vdW-DF gives LaCu₃Sb₂ (P3̄m1) (remark: doubtful: it includes the strain energy of another functional's geometry) a formation energy of -0.27 eV per atom.
r2SCAN gives Ru₆Cd₅P (Immm) a theoretical band gap of 0.00 eV.
PBEsol predicts that Co2Sn3 (P-4c2) has a theoretical band gap of 0.00 eV.
PBEsol gives SrAgAsS₄ (I4̄) (lattice fixed to that of BaAgAsS₄) (remark: doubtful: it relaxed to a cell whose proportions differ from the given one's by over 8%) a theoretical smallest direct gap of 1.462 eV.
PBEsol gives Ti5Fe (Cmmm) a volume of 15.2 Å³ per atom.
LDA gives a two-dimensional structure of SnS₂ a hole mass (harmonic mean over directions) of 0.429 m_e.
rev-vdW-DF2 predicts that SrCuPb (P6₃/mmc) has a theoretical band gap of 0.00 eV.
EAM (force field) predicts that TaMo₈ (I4/mmm) (+1.5% biaxial strain parallel to (100)) has a volume of 16.1 Å³ per atom.
LDA predicts that Y₆Sc₂CN (P4/mmm) has a volume of 22.8 Å³ per atom.
HSE06 predicts that ordered In₀.₂₅Ga₀.₃₇₅Al₀.₃₇₅As (P3m1) has a theoretical smallest direct gap of 1.173 eV and a hole mass (harmonic mean over directions) of 0.216 m_e.
BLYP gives Fe₂WCSn (P4/mmm) (-1% biaxial strain parallel to (001)) a density of states within about 0.2 eV of the Fermi level of 0.596 states/eV per atom, a spin polarisation near the Fermi level of -42.66 % and a largest spin moment on one atom of 1.851 μB.
PBEsol gives Re2GaC (P63/mmc) a theoretical band gap of 0.00 eV.
PET-OMat-S (machine-learned potential) predicts that ordered PbSnS₁.₅Te₀.₅ (Pmm2) (uniaxially strained by -3.6% along [100]) has a volume of 28.2 Å³ per atom.
HSE06+D3(BJ) gives C₃₄H₂₄O₂ (C2/c) a theoretical band gap of 1.74 eV.
optB88-vdW+SOC predicts that UPdGa (P6̄2m) has a density of states within about 0.2 eV of the Fermi level of 1.646 states/eV per atom, a largest spin moment on one atom of 1.726 μB and a largest orbital moment on one atom, in size of 1.918 μB.
TASK gives C₆H₁₁F₆N₂P (P2₁/c) (external pressure of 2 GPa) (remark: doubtful) a hole mass (harmonic mean over directions) of 7.079 m_e.
PET-MAD-S 1.6 (machine-learned potential) gives TaW3C2N2 (Cm) (remark: without LO-TO splitting) a highest zone-center phonon of 587 cm⁻¹.
r2SCAN gives Hg₃Sn₂S₂Te₃ (R3m) a density of 8.067 g/cm³, a mean distance to the nearest neighbour of 2.930 Å, a lattice constant a of 4.224 Å, a lattice constant c of 51.40 Å and a mean distance from the Hg site to its 6 nearest neighbours of 2.971 Å.
r2SCAN gives ordered Hf₀.₅Ti₀.₅VN₂ (Pmm2) a density of states within about 0.2 eV of the Fermi level of 0.593 states/eV per atom.
MACE-MPA-0 (machine-learned potential) gives Hf₂VW₃ (P4/mmm) a shear modulus (Hill average) of 48.61 GPa, a Young's modulus (Hill average) of 134.5 GPa, an elastic constant C11 of 275.5 GPa, an elastic constant C12 of 134.8 GPa, an elastic constant C13 of 156.6 GPa and an elastic constant C33 of 290.5 GPa.
SevenNet-l3i5 (machine-learned potential) predicts that VHfTaS6 (R3) (remark: doubtful: it includes the strain energy of another functional's geometry) has a formation energy of -1.13 eV per atom.
HSE06 gives Ga₃AlBP₅ (R3m) an electron effective mass of 0.23 electron masses.
As measured, unstrained TiCo2Al (Fm-3m) has an ordered moment of 0.35 μB (for Co). LDA+SOC predicts that Heusler TiCo₂Al (Fm3̄m) (uniaxially strained by +1% along [001]) has a density of states within about 0.2 eV of the Fermi level of 0.800 states/eV per atom, a largest spin moment on one atom of 0.326 μB and a largest orbital moment on one atom, in size of 0.005 μB.
MS2 gives MgPtSi (Pnma) a density of states within about 0.4 eV of the Fermi level of 0.299 states/eV per atom.
r2SCAN predicts that Ti₆Al₃C₂N (P6₃22) has a volume of 13.6 Å³ per atom.
rev-vdW-DF2 predicts that W₂SnS₆ (P3m1) (-3% biaxial strain parallel to (0001)) has a volume of 18.7 Å³ per atom.
PBEsol predicts that HgMnTe₂ (P3m1) (remark: not the ground state) has a density of states within about 0.2 eV of the Fermi level of 0.174 states/eV per atom, a mean Fermi velocity of 2.343 10⁵ m/s, a spin polarisation near the Fermi level of -38.82 % and a largest spin moment on one atom of 4.218 μB.
optB88-vdW+SOC predicts that Cu₃FeS₄ (I4̄2m) has a density of states within about 0.2 eV of the Fermi level of 0.606 states/eV per atom, a largest spin moment on one atom of 2.259 μB and a largest orbital moment on one atom, in size of 0.037 μB.
Measurements on TiO2 (P42/mnm) find a band gap of 3.02 eV (rutile). HSEsol predicts that rutile TiO₂ (P4₂/mnm) has a theoretical band gap of 3.25 eV.
r2SCAN+SOC predicts that Sc₃Ru₂Zn₄ (C2/m) has a volume of 16.6 Å³ per atom.
HSE06 gives MgSnCl₆ (R3̄) a density of 3.061 g/cm³, a mean distance to the nearest neighbour of 2.461 Å, a lattice constant a of 6.275 Å, a lattice constant c of 16.98 Å and a mean distance from the Cl site to its 2 nearest neighbours of 2.490 Å.
rev-vdW-DF2 gives CdGeSe (P3m1) a volume of 23.4 Å³ per atom.